We ran HSE06 on the (001) surface of Ca2LaSbO6 (space group P21/c) (4.1 Å film) and found that its ionization potential (IP) is 4.6 eV. When the Sn(Sb) defect in tetragonal Ba₂SbTe₅ (space group I4mm, no. 107) (1 in every 4 substituted) is calculated with PBEsol (remark: doubtful), the substitution energy is -0.3 eV. We ran HSE06 on orthorhombic Ta₆RhPt₅ (space group Immm, no. 71) and found that its calculated E_gap is 0.0 eV. When the (11-20) surface of YGaGe (space group P3m1) (8.2 Å film) is calculated with LDA (remark: doubtful: it includes the strain energy of another functional's geometry), the surface energy γ is 1.2 J/m². When a (010)-oriented surface of monoclinic GaAlBAs₃ (space group Cm, no. 8) (9.4-Å-thick slab) is calculated with HSE06, the nearest-neighbor distance averaged over all atoms is 2.195 angstrom, the distance between the top and bottom atomic planes of the slab is 8.084 angstrom and the shortest nearest-neighbor distance is 2.029 angstrom. We ran PBEsol+DMFT on β-Al₂TiO₅ (space group Cmcm, no. 63) and found that its largest paramagnetic-state d-shell local moment at long times is 0.045 μ_B and its largest instantaneous d-shell magnetic moment is 1.172 μ_B. When a (112̄0)-oriented surface of rhombohedral ZnSiO₃ (space group R3m, no. 160) (6.3-Å-thick slab) is calculated with rigid-ion Morse (force field), the surface energy γ is 0.3 J/m². When the Cd(Ga) defect in rhombohedral LaPdGaAl (space group R3m, no. 160) (1 in every 8 substituted) is calculated with PET-OMAD-S (machine-learned potential), the substitution energy is 0.9 eV. When orthorhombic GdSi (space group Pnma, no. 62) is calculated with PBEsol, the net magnetization is 3.6 μB per atom. As measured, it has a saturation moment per atom of 3.65 μB (single crystal, in a saturating field, 4.2 K, pulsed-field magnetization up to 40 T). When La4PtSeTeS (space group Imma) is calculated with AM05, the DOS within ~0.4 eV of EF is 0.692 states/eV per atom. We ran r²SCAN on a (110)-oriented surface of tetragonal Sc₅Ag₄In (space group P4/mmm, no. 123) (7.2-Å-thick slab) and found that its nearest-neighbor distance averaged over all atoms is 2.892 angstrom, its distance between the top and bottom atomic planes of the slab is 5.311 angstrom and its shortest nearest-neighbor distance is 2.784 angstrom. When the N(C) defect (site 5 of 6) in trigonal Ta₂TiSi₃C₆ (space group P3m1, no. 156) (1 in every 18 substituted) is calculated with r2SCAN+D3(BJ)-ATM, the DOS within ~0.4 eV of EF is 0.286 states/eV per atom.